Calculated properties

diamond cubic silicon (Fd-3m); r2SCAN; atomic volume: 20 Å^3/atom [lab value: volume 20.02 Å³/atom (300 K, diffraction)]
ordered Sr0.5Ca0.5 (P4/mmm), 1/1 SL; PET-OMat-S (machine-learned potential); atomic volume: 48 Å^3/atom
ordered NiCuAl0.5In0.5 (P3m1), 2/2 SL; PET-OMat-S (machine-learned potential); atomic volume: 14 Å^3/atom
GaAlNAs (P3m1); SevenNet-l3i5 (machine-learned potential); atomic volume: 17 Å^3/atom
ordered Ta0.5Nb0.5Sb2 (P2/m), 1/1 SL; PBEsol; atomic volume: 22 Å^3/atom
ordered Al0.5Ga0.5As0.5P0.5 (Pmm2), 4/4 SL; GFN1-xTB (tight binding); atomic volume: 22 Å^3/atom
Zr2CN (P-6m2), 4/4 SL; PET-OMAD-S (machine-learned potential); atomic volume: 12 Å^3/atom
KGeSb (P63mc); r2SCAN; atomic volume: 32 Å^3/atom
Hf2CN (C2/m); PBE; atomic volume: 12 Å^3/atom
iron monoboride (FeB) (Cmcm); PBE; atomic volume: 8 Å^3/atom [lab value: FeB (Pnma): volume 8.23 Å³/atom (300 K, diffraction)]
Cd2ZnHgS2Se2 (P3m1), 3 + 3 superlattice; PET-OMAD-S (machine-learned potential); atomic volume: 25 Å^3/atom
TiCo2Al (P4/mmm); PET-OMat-S (machine-learned potential); atomic volume: 12 Å^3/atom